First-principles data

ScVO3 in Ibca | r2SCAN+U | V/N: 11.1 Å^3/atom
La2CuInSe5 in Pnma | HSE06 | V/N: 24.4 Å^3/atom; vs expt.: volume 24.26 Å³/atom (295 K, diffraction)
In2AlN3 in Cmc21 | r2SCAN | V/N: 13.6 Å^3/atom
MgTi3C in Pm-3m, spin-unpolarized | r2SCAN | V/N: 15.3 Å^3/atom